Cu3Si surface alloy on Cu(100), confined to the top layer; PBEsol (remark: the added element's arrangement is assumed); work function Φ: 4.6 eV
MoSi2, (530) surface, C11b structure, unreconstructed, vicinal to (110); LDA on rescaled PBEsol geometries (remark: not checked against measurements); work function Φ: 4.7 eV
CuAl in C2/m, (001) surface, outer planes as cut: AlCu/Al/Cu/Cu at depths of 0.0/0.1/1.3/1.4 Å, axes: 12.1 × 4.1 × 6.9 Å; RPBE//rev-vdW-DF2 (remark: not checked against measurements); work function Φ: 3.8 eV
W in Im-3m, (110) surface, unreconstructed; RPBE on rescaled PBEsol geometries (remark: not checked against measurements); work function Φ: 4.7 eV; vs lab value: work function 5.22 eV (bcc, (110) face)
Mo in Im-3m, (110) surface; RPBE//rev-vdW-DF2 (remark: not checked against measurements); work function Φ: 4.4 eV; vs lab value: work function 4.95 eV ((110) face)
NiSi2(311) surface in Fm-3m, outer planes as cut: Si/Si/Ni/Si at depths of 0.0/0.8/1.2/1.6 Å; RPBE//rev-vdW-DF2 (remark: not checked against measurements); work function Φ: 4.7 eV; vs lab value: NiSi2 (Fm-3m): work function 5.03 eV
Ru in P63/mmc, (40-41) surface, unreconstructed, terrace ending in a close pair of planes, vicinal to (10-10), second lowest-energy edge termination in PBEsol, whose least coordinated atom is Ru with 6 neighbours; r²SCAN+rVV10 on rescaled PBEsol geometries (remark: not checked against measurements; run without spin, though a magnetic state lies lower); work function Φ: 4.6 eV; vs lab value: Ru (hcp, P63/mmc): work function 4.71 eV (298 K)
HfSi(201) surface in Pnma, outer planes as cut: HfSi/Hf/Hf/HfSi at depths of 0.0/0.6/0.7/1.3 Å, axes: 6.9 × 3.8 × 5.2 Å; optB88-vdW//rev-vdW-DF2 (remark: not checked against measurements); work function Φ: 4.2 eV